First-principles data

rutile-type ZrO2 by DFT-PBEsol -> average volume per atom 12.9 Å³ per atom; vs experiment: ZrO2 (P21/c): volume = 11.73 Å³/atom (298 K, diffraction)
AlInNSb in Pmm2, no. 25 by DFT-PBEsol -> average volume per atom 20.4 Å³ per atom
Mo2Ta2CN3 in P4/mmm, no. 123, at 8 GPa by PET-MAD-S 1.6 (machine-learned potential) -> average volume per atom 10.2 Å³ per atom
CoIn2Li3O6 in C2/m, no. 12 by PET-OMAD-S (machine-learned potential) -> average volume per atom 10.0 Å³ per atom
L12 ScPd3 in Pm-3m by DFT-PBEsol -> average volume per atom 15.3 Å³ per atom; vs experiment: volume = 15.50 Å³/atom (diffraction)
Al2Ga in C2/c, no. 15 by PET-OMAD-S (machine-learned potential) -> average volume per atom 16.5 Å³ per atom
In3PAs2 in Imm2, no. 44 by PET-OMAD-S (machine-learned potential) -> average volume per atom 27.3 Å³ per atom
gamma-Ni by DFT-r2SCAN -> average volume per atom 10.5 Å³ per atom; vs experiment: volume = 10.94 Å³/atom (293 K, diffraction)
BAs in P6_3/mmc, no. 194, +3% axial strain in the [11-20] direction by rev-vdW-DF2 -> average volume per atom 18.9 Å³ per atom; vs experiment: unstrained BAs (F-43m): volume = 13.63 Å³/atom (diffraction)
brannerite-type ZnV2O6 in C2/m, at 8 GPa by MACE-MPA-0 (machine-learned potential) -> average volume per atom 10.7 Å³ per atom; vs experiment: ZnV2O6 (C2) at ambient pressure: volume = 11.07 Å³/atom (diffraction)
ZrTa2Si6 in C222, no. 21 by DFT-PBE -> average volume per atom 15.3 Å³ per atom
Ni12Pd9Pr2Ge6 in Fm-3m, no. 225 by DFT-PBE -> average volume per atom 15.0 Å³ per atom
Mo2WN3 in P-6m2, no. 187, -1% axial strain in the [0001] direction by DFT-PBEsol -> average volume per atom 9.8 Å³ per atom
Ga3Co in P4_2/mnm, no. 136, -0.5% axial strain in the [001] direction by DFT-PBE -> average volume per atom 15.9 Å³ per atom; vs experiment: unstrained Ga3Co (P42/mnm): volume = 15.60 Å³/atom (diffraction)
H3Cu2O3Cl in R-3m, no. 166, +0.8% (10-10) biaxial strain by DFT-r2SCAN (remark: doubtful: the cell's symmetry or starting geometry may have kept it from a lower structure) -> average volume per atom 10.6 Å³ per atom; vs experiment: unstrained H3Cu2O3Cl (R-3m): volume = 10.50 Å³/atom (diffraction)
TaSi3C4 in P3m1, no. 156 by DFT-PBEsol -> average volume per atom 11.3 Å³ per atom